{"formula": "CuInGeSiAs4", "sg": "I-4", "xc": "the Wannier-Mott model (on r2SCAN's masses and permittivity)", "exciton radius in the hydrogenic Wannier-Mott model [Å]": 291.4, "Wannier-Mott exciton binding energy [eV]": 0.002}
{"formula": "Cs2HfF6", "sg": "P-3m1", "xc": "rev-vdW-DF2", "V/N [A^3/atom]": 19.5, "lab value": "volume 19.65 Å³/atom (diffraction)"}
{"formula": "CsNi3AuS2", "sg": "R-3m", "xc": "DFT (r2SCAN)", "remark": "the magnetic order is undecided", "net magnetic moment μ [μB/atom]": 0.23}
{"formula": "K2S2", "sg": "P-62m", "xc": "r2SCAN+rVV10", "density [g/cc]": 1.98, "decomposition energy (negative if stable) [meV atom⁻¹]": -30, "cohesive energy per atom [eV per atom]": 3.12, "lab value": "density 1.95 g/cm³"}
{"formula": "BaMg4Ge2", "sg": "P42/mnm", "xc": "r2SCAN+rVV10", "net magnetic moment μ [μB/atom]": 0.00}
{"formula": "Cs2CO3", "sg": "P21/c", "xc": "DFT (r2SCAN)", "maximum phonon frequency ω_max at the Gamma point (no NAC) [1/cm]": 1424, "dominant Raman peak position (120–400 cm⁻¹ window) [1/cm]": 124, "Raman efficiency of the most intense line between 120 and 400 cm⁻¹ [10⁻⁹ per cm and steradian]": 23.9, "total Raman scattering efficiency in the 120–400 cm⁻¹ range (excluding LO modes) [10⁻⁹ per cm and steradian]": 60.3, "peak area of the strongest Raman mode in the 120–400 cm⁻¹ region normalized to the area of the entire spectrum [%]": 14}
{"formula": "K2Na4Te5", "sg": "Immm", "xc": "DFT (r2SCAN)", "density [g/cc]": 3.65, "decomposition energy (negative if stable) [meV atom⁻¹]": 82, "cohesive energy per atom [eV per atom]": 2.51}
{"formula": "Tc3O8F5", "sg": "P-1", "xc": "r2SCAN+rVV10 with independent particles and HSE06's gap, at long wavelengths", "independent-particle birefringence Δn in the long-wavelength limit": 0.266, "long-wavelength refractive index (IPA)": 2.23}
{"formula": "RbAu", "sg": "Cmcm", "xc": "DFT (r2SCAN)", "enthalpy of formation [eV per atom]": -0.33}
{"formula": "Rb2H2TeSe", "sg": "C2/m", "xc": "DFT (r2SCAN)", "clamped-ion permittivity ε_∞ computed with the r2SCAN functional": 3.88}
{"formula": "NaPt3B2", "sg": "P6/mmm", "xc": "r2SCAN, for the best-conducting or the mean polarisation", "E_pl of the lowest plasmon mode (best-conducting or average polarization) [eV]": 16.26}
{"formula": "SrBi2Sb2O9", "sg": "I4/mmm", "xc": "hybrid DFT (HSE06)", "computed band gap [eV]": 2.27}